| crystal | space group | case | lab value | theory | remark | result |
|---|---|---|---|---|---|---|
| orthorhombic NiIrGe2(100) surface | Pmn21 | t_film = 3.6 Å | - | DFT-PBEsol | - | electronic DOS in a window of about ±0.4 eV centered on the Fermi energy 0.707 states/eV per atom |
| trigonal NiPdSi | P31m | neutral Pd-on-Si antisite defect (next to 3 Ni and 6 Pd), 27-atom simulation cell, with respect to the elemental phases | - | MACE-MPA-0 (machine-learned potential) | - | E_form 1.70 eV |
| WMoSe2Te2 | P3m1 | neutral Te-on-W antisite, 24-atom cell | - | rev-vdW-DF2 | - | average nearest-neighbor outward relaxation at the defect site 0.249 Å; maximum host-atom displacement 0.556 Å |
| tetragonal Zn2SiO4(110) surface | I-42d | t_film = 5.0 Å | bulk Zn2SiO4 (willemite, R-3): band gap = 5.4 eV | DFT-PBE | - | calculated smallest direct gap 2.806 eV |
| monoclinic As2Se3 | C2/m | 2D form, 2-layer slab | - | DFT-r2SCAN | - | E_vac − E_CBM 4.39 eV |
| Ag3AuS2 | R32 | - | - | HSE06@PBE | - | calculated energy band gap 1.94 eV |
| tetragonal LaSi2NbO8 | I-4m2 | In on the Si site (site 2 of 2), sublattice concentration 1/8 | - | DFT-r2SCAN | doubtful: the cells may be in different spin or electronic states, so their differences needn't come from the stated change | calculated max. energy gap near E_F 2.973 eV |
| rocksalt YN | - | - | volume = 14.50 Å³/atom (diffraction) | DFT-PBEsol | - | volume per atom 14.3 Å3/atom |
| rhombohedral InSc3O6 | R3 | - | - | DFT-PBE | - | transverse elastic wave velocity in the polycrystal 3.966 km/s; Debye temperature derived from elastic moduli 573.1 K |
| rhombohedral SnNiAs2(11-20) surface | R3m | t_film = 8.0 Å | - | DFT-PBE | - | mean distance to the closest neighbouring atom 2.455 Å; slab thickness between the outermost nuclei 5.845 Å; shortest interatomic distance d_min 2.305 Å |
| Mg3Zn2O5 | R-3m | neutral O vacancy (next to 6 Mg), 40-atom cell | - | PBE0 | - | calculated gap between the highest occupied and lowest unoccupied levels 1.989 eV |
| trigonal HfSeTe | P-3m1 | 2D form, 1L | - | DFT (LDA) | - | calculated energy band gap 0.00 eV |